compound  symmetry  system  experiment  method  remark  volume [Å³ per atom]
BaPdF6  Fm-3m  -  -  r2SCAN+SOC  -  22.4
PtNO2F6  Cmmm  at 3 GPa  -  rVV10  -  11.9
CuAgAl2Te4  I-4  -  -  mBEEF  -  28.7
AlPt2In  Cmcm  -  -  r2SCAN+D3(BJ)+SOC  -  17.2
SnBrI3  P21  at 3 GPa  -  HSE06+D3(BJ)  doubtful  34.2
Cu2AlGaTe4  I-4  -  -  DFT (PBEsol)  -  26.8
Ca2Sn3Al  Cm  -  -  HSE12  -  26.9
AlInO2  I4mm  +1% [110] uniaxial strain  -  MACE-MPA-0 (machine-learned potential)  -  15.6
Ba2MnCo3Sb4  C222  -  -  r2SCAN meta-GGA  doubtful: it relaxed to a cell whose proportions differ from the given one's by over 8%  24.8
Hg2Zn3S3Se2  R3m  -  -  PET-MAD-S 1.6 (machine-learned potential)  -  23.3
RbLi2BiBr3Cl3  P1  -1% biaxial strain parallel to (100)  -  r2SCAN meta-GGA  -  31.9
HgZnCdSe3  Cc  +2% [010] uniaxial strain  -  DFT (PBEsol)  -  26.4
CdAlNO  Pmc21  -  -  DFT (PBEsol)  -  12.7
Cd2ZnSeTe2  Cmc21  -  -  HISS  -  30.3
Pb2PtS6  C2/m  -  -  r2SCAN+rVV10  -  22.1
VTa3Nb2C6  P3m1  -  -  MACE-MPA-0 (machine-learned potential)  -  10.9
K4SeTe  R-3m  -  -  MACE-MPA-0 (machine-learned potential)  -  42.5
La5LiS8  I-4  -  -  HSE06 hybrid DFT  -  23.3
NbMo4Si  Amm2  -  -  HISS  -  15.1
K2NiF4-type Ca2SiO4  -  -1% biaxial strain parallel to (100)  unstrained Ca2SiO4 (P21/c): volume 12.37 Å³/atom (diffraction)  HSE06 hybrid DFT  -  10.4
SrZn3Al  I4mm  -  -  DFT (PBEsol)  -  20.0
InGa5Sb6  P3m1  -  -  PET-OMat-S (machine-learned potential)  -  31.1
RuPdP  F-43m  -  -  BEEF-vdW  -  14.8
La2InFeO6  R-3  -  -  HISS  not the ground state  12.9